DFT results

Formula & Symmetry & System & Theory & Remark & Result & observed \\
\hline
CrF₆KRb & F4̄3m & - & revPBE & - & largest spin moment on one atom 1.678 μB & - \\
O₄TaTi & I4̄m2 & - & DFT (PBE) & - & largest spin moment on one atom 0.644 μB & - \\
BN & P6̄m2 & S_N defect (site 1 of 2), on 1 of 18 sublattice sites & PBE+D2 & doubtful: the cell's symmetry or starting geometry may have kept it from a lower structure & largest spin moment on one atom 0.046 μB & - \\
CdMnTe2 & P-3m1 & (11-20) surface, 4.1 Å film & DFT (PBEsol) & - & largest spin moment on one atom 4.170 μB & - \\
Ba3CdFe2O6 & C2/m & - & vdW-DF-cx & - & largest spin moment on one atom 2.897 μB & - \\
CF₃ORb & P2₁/c & N_O defect, on 1 of 4 sublattice sites & r2SCAN meta-GGA & doubtful & largest spin moment on one atom 0.369 μB & - \\
Cr₂MnS₄ & Fd3̄m & - & SCAN & - & largest spin moment on one atom 4.170 μB & ordered moment = 4.7 μB (for Mn, at 4.2 K, by neutron diffraction) \\
CrSBr & Pmmn & - & DFT-LDA & - & largest spin moment on one atom 2.712 μB & ordered moment = 3.09 μB (orthorhombic FeOCl-type, for Cr, 1.8 K, neutron powder diffraction) \\
NbO₈TaTi₂ & C222 & - & DFT (PBEsol) & - & largest spin moment on one atom 0.517 μB & - \\
Cr₂SeTe & P4mm & two-dimensional crystal, layer count 1 & DFT (PBEsol) & - & largest spin moment on one atom 0.424 μB & - \\
BiMnSbTe₄ & - & two-dimensional crystal & DFT (PBEsol) & - & largest spin moment on one atom 4.130 μB & - \\
CsCoCl3 & P63/mmc & - & r2SCAN meta-GGA & - & largest spin moment on one atom 2.600 μB & ordered moment = 3.11 μB (single crystal, for Co, neutron diffraction) \\
Ba₃Hf₂O₉Ti & P3̄m1 & V_Ba⁰ defect (site 1 of 2), 30-atom simulation cell & BLYP & - & largest spin moment on one atom 0.278 μB & - \\
MnNiF4 & Cmmm & - & PBE+U & - & largest spin moment on one atom 4.637 μB & - \\
O₆TiY₃ & P6̄2m & - & HSEsol & - & largest spin moment on one atom 0.724 μB & - \\
FeO₆Pb₂Ta & Fm3̄m & - & DFT (PBEsol) & not the ground state & largest spin moment on one atom 3.972 μB & FeO6Pb2Ta (alloy, R3m): ordered moment = 3.08 μB (for Fe, 10 K, neutron powder diffraction) \\
O3-type NaCrS2 & R-3m & - & DFT (PBE) & - & largest spin moment on one atom 2.926 μB & ordered moment = 3 μB (O3-type layered, rhombohedral, for Cr, quoted experimental value) \\
F₄MgZn & Cmmm & V_Mg⁰ defect, 24-atom supercell at -2% (001) epitaxial strain, {001} in tetragonal indexing & DFT (PBE) & - & largest spin moment on one atom 0.199 μB & - \\
Ag₂Cl₆Re & R3̄ & - & DFT-LDA & - & largest spin moment on one atom 2.025 μB & - \\
Bi₂MnSe₂Te₂ & P1 & - & rVV10 & - & largest spin moment on one atom 4.202 μB & - \\
Eu3Zn6As4P2 & C2/m & - & DFT (PBEsol) & - & largest spin moment on one atom 6.713 μB; energy of mixing from EuZn2P2 and EuZn2As2 in the P-3m1 structure 2.853 meV/atom & - \\
BiNbO₄ & P2/c & Mo_Nb defect, on 1 of 4 sublattice sites & DFT (PBE) & doubtful & largest spin moment on one atom 0.426 μB & - \\
willemite-II Si3N4 & I-43d & Ga substituting for Si, 8.33% Ga & DFT (PBE) & - & largest spin moment on one atom 0.071 μB & - \\
MnNiO₆Ti₂ & R3 & - & mBJ & not the ground state & largest spin moment on one atom 4.485 μB & - \\
La₃O₆V & P6̄2m & - & HSEsol & - & largest spin moment on one atom 1.800 μB & - \\
CrNaSe₂ & R3̄m & - & DFT (PBE) & - & largest spin moment on one atom 2.828 μB & ordered moment = 2.3 μB (for Cr, neutron diffraction) \\
Li2MnO2F & Cc & (010) surface, 13.1 Å film & DFT (PBEsol) & - & largest spin moment on one atom 2.985 μB & - \\
rock-salt BrRb & - & V_Rb⁰ defect, 32-atom simulation cell & DFT (PBE) & - & largest spin moment on one atom 0.116 μB & - \\
HfO₈TiZr₂ & C222 & N_O defect (next to 1 Hf and 2 Zr), 12.5% N-doped & r2SCAN meta-GGA & doubtful & largest spin moment on one atom 0.538 μB & - \\
Cr2BrCl5 & - & sheet & HSEsol & - & largest spin moment on one atom 2.958 μB & - \\
Gd2O2Se & I4/mmm & (101) surface, 3.6 Å film & DFT (PBEsol) & - & largest spin moment on one atom 6.769 μB & - \\
theophrastite (H₂NiO₂) & - & at a (0001) biaxial strain of +0.75% & SCAN & - & largest spin moment on one atom 1.725 μB & unstrained H2NiO2 (beta, brucite type, P-3m1): ordered moment = 2 μB (powder, for Ni, neutron diffraction) \\